DFT-HSE06 gives As2BaO8Zr in P-3m1 an E_form of -2.3 eV/atom.
DFT-PBEsol gives CaPt3Sc2 in P4/mmm a theoretical VBM–CBM gap of 0.0 eV.
DFT-HSE06 gives V2Al3 in C2/m a Debye characteristic temperature from elastic data of 660.2 K.
DFT-HSE06 gives ordered In0.75Al0.25Sb in Pm a theoretical VBM–CBM gap of 0.7 eV.
PET-MAD-S 1.6+D3(BJ) (machine-learned potential) predicts that Ga2In2SSe2Te in Pm has an E_form of -0.6 eV/atom.
DFT (LDA) predicts that Br4CdNb in C2/m (on the lattice of NbCdI4) has a DOS near E_F (about ±0.2 eV) of 0.654 states/eV per atom.
r2SCAN+rVV10 gives Nb2Ni4Al3Ge3 in I4/mmm (at 5 GPa) a DOS near E_F (about ±0.4 eV) of 0.308 states/eV per atom.
vdW-DF-cx predicts that AlIn2N3 in P3m1 (at 10 GPa) has a theoretical VBM–CBM gap of 0.5 eV.
r2SCAN+D3(BJ)-ATM gives Al3AsBP3 in Pmm2 a mean atomic volume of 18 Å^3/atom.
GFN1-xTB (tight binding) predicts that CGe2Si in P-4m2 (+0.75% uniaxial strain along [110]) has a mean atomic volume of 18 Å^3/atom.
r2SCAN+D3(BJ) predicts that ordered GaTe0.25S0.75 in P3m1 (-2.25% biaxial strain in the (0001) plane, other dimensions held) has a theoretical VBM–CBM gap of 0.3 eV.
DFT-PBEsol predicts that TaMo8 in I4/mmm (+1.5% shear strain between [001] and [100]) has a min. optical phonon freq. at Γ (imag. as negative) of 127.3 cm⁻¹.
MS-PBEl predicts that ScSe in P-6m2 has a mean atomic volume of 21 Å^3/atom. In the lab, ScSe (Fm-3m) shows a volume of 20.09 Å³/atom (diffraction).
DFT-HSE06 gives Pd2Ta in Immm (-2.25% uniaxial strain along [001]) (remark: without LO-TO splitting) a highest-frequency Γ mode without LO–TO splitting of 220 cm⁻¹.
DFT-HSE06 gives Si7Sn5 in Cm a mean atomic volume of 27 Å^3/atom.
SevenNet-l3i5 (machine-learned potential) gives AlCo4Ga5Ir2 in I4/mmm an E_form of -0.4 eV/atom.
AM05 predicts that AuCoSn in I4/mmm has a mean atomic volume of 17 Å^3/atom.
DFT (LDA) gives Hf2Pt3 in I4/mmm an E_form of -1.1 eV/atom.
rev-vdW-DF2 predicts that Ag2Na2S4Th in C2/m has a reciprocal of the direction-averaged inverse hole effective mass of 0.774 m0.
MACE-MPA-0+D3(BJ) (machine-learned potential) gives CaPbCdO2I2 in Cm an E_form of -1.7 eV/atom.
DFT (LDA) predicts that CdS3Zn2 in I-4m2 has a Hill-averaged shear modulus G_H of 29.39 GPa, an E_Hill of 78.61 GPa, a single-crystal elastic constant C11 of 127.5 GPa, a single-crystal elastic constant C12 of 42.59 GPa and a single-crystal elastic constant C13 of 69.18 GPa.
DFT-r2SCAN gives Al4CuPd2 in P4/mmm an E_form of -0.6 eV/atom.
DFT-r2SCAN gives CsO2Tl in R-3m (-2.25% biaxial strain in the (0001) plane) (remark: without LO-TO splitting) a highest-frequency Γ mode without LO–TO splitting of 431 cm⁻¹.
B1WC gives CdSe3TeZn3 in P3m1 (-0.75% uniaxial strain along [11-20]) a theoretical lowest direct band-gap energy E_dir of 0.620 eV.
r2SCAN+SOC predicts that Ir3Au in R-3m has a DOS near E_F (about ±0.2 eV) of 0.898 states/eV per atom and an average v_F of 4.866 10⁵ m/s.
DFT-r2SCAN predicts that Ni6AlSi in P4/mmm has a DOS near E_F (about ±0.2 eV) of 0.584 states/eV per atom, a spin polarisation near the Fermi level of -65.80 % and a highest spin magnetic moment among all atomic sites of 0.251 μ_B.
PET-OMat-S (machine-learned potential) predicts that AuHfNbTi in P4mm has an E_form of -0.3 eV/atom.
DFT-PBEsol gives Te3TlV in C2221 (remark: without LO-TO splitting) a highest-frequency Γ mode without LO–TO splitting of 295 cm⁻¹.
DFT-r2SCAN predicts that B2LaRhRu2 in Cmmm has an electrical resistivity at 300 K of 28 micro-ohm cm.
DFT-PBEsol gives B2 ScAg in Pm-3m a B_0 of 92 GPa.
r2SCAN+D3(BJ) gives CsLa2O4Rb in P-6m2 (+3% biaxial strain in the (0001) plane, other dimensions held) an E_strain of 23.16 meV/atom and an average in-plane stress (tensile positive) of 5.771 GPa.
DFT-HSE06 predicts that ScTa3Nb4 in P4/mmm has a theoretical VBM–CBM gap of 0.0 eV.